{"formula": "HfO2", "sg": "P-3m1", "case": "sheet, 3 layers", "xc": "PBEsol", "calculated lowest direct bandgap [eV]": 4.807, "observed": "bulk HfO2 (phase not stated): smallest direct gap 5.9 eV"}
{"formula": "cubic CdF₂", "case": "(110)-oriented surface, 9.7 Å film", "xc": "PBEsol", "calculated lowest direct bandgap [eV]": 2.786, "observed": "bulk CdF2 (Fm-3m): smallest direct gap 8.7 eV"}
{"formula": "TiSiC2", "sg": "P3m1", "case": "(11-20) surface, 4.8 Å film", "xc": "HSE06", "calculated lowest direct bandgap [eV]": 0.819}
{"formula": "ordered GaSe₀.₅S₀.₅", "sg": "P6₃mc", "case": "sheet, 3 layers", "xc": "HSE06@PBE", "calculated lowest direct bandgap [eV]": 2.166}